{"compound": "eta-Ti₃N₂", "method": "DFT-r2SCAN", "plasma energy ħω_p [eV]": 2.8, "root-mean-square Fermi velocity [×10⁶ m/s]": 0.31, "sum of the spin-up and spin-down DOS at the Fermi energy [per eV per atom]": 0.35, "dimensionless electron–phonon coupling (EPC) strength λ": 0.33, "λtr": 0.36, "phonon energy at 50% of the integrated transport EPC strength λtr [meV]": 33}
{"compound": "PtSi", "space_group": "Cmcm", "method": "DFT-r2SCAN", "plasma energy ħω_p [eV]": 4.3, "root-mean-square Fermi velocity [×10⁶ m/s]": 0.67, "sum of the spin-up and spin-down DOS at the Fermi energy [per eV per atom]": 0.25, "dimensionless electron–phonon coupling (EPC) strength λ": 0.45, "λtr": 0.43, "phonon energy at 50% of the integrated transport EPC strength λtr [meV]": 12, "observed": "PtSi (Pnma): plasma energy = 3.69 eV (film, IR ellipsometry)"}
{"compound": "Hf2Ag", "space_group": "I4/mmm", "method": "PBEsol + spin-orbit coupling", "plasma energy ħω_p [eV]": 3.6, "root-mean-square Fermi velocity [×10⁶ m/s]": 0.48, "logarithmic moment ωln of the Eliashberg function [meV]": 9.8, "Allen–Dynes root-mean-square phonon frequency ω2 [meV]": 12, "product λ⟨ω²⟩ of electron-phonon coupling strength and mean-square phonon energy [meV²]": 32, "median phonon energy weighted by α²F(ω)/ω [meV]": 11}
{"compound": "Y6S5", "space_group": "C2/m", "method": "DFT-r2SCAN", "plasma energy ħω_p [eV]": 2.8, "root-mean-square Fermi velocity [×10⁶ m/s]": 0.40, "sum of the spin-up and spin-down DOS at the Fermi energy [per eV per atom]": 0.42, "dimensionless electron–phonon coupling (EPC) strength λ": 0.39, "λtr": 0.40, "phonon energy at 50% of the integrated transport EPC strength λtr [meV]": 15}
{"compound": "trigonal C3 Hf2 Nb1", "space_group": "P3̄m1", "method": "PBEsol + spin-orbit coupling", "a-axis plasma energy [eV]": 4.6, "ħω_p,c [eV]": 4.8}
{"compound": "tetragonal Au4 Sc1 Y1", "space_group": "P4/mmm", "method": "DFT-r2SCAN", "a-axis plasma energy [eV]": 4.6, "ħω_p,c [eV]": 4.2}
{"compound": "rhombohedral Mo4 Ti1", "space_group": "R3̄m", "method": "DFT-r2SCAN", "a-axis plasma energy [eV]": 6.1, "ħω_p,c [eV]": 4.9}
{"compound": "orthorhombic Co1 Si2 Tm1", "space_group": "Cmcm", "method": "DFT-r2SCAN", "a-axis plasma energy [eV]": 5.2, "ħω_p,b [eV]": 2.8, "ħω_p,c [eV]": 6.0}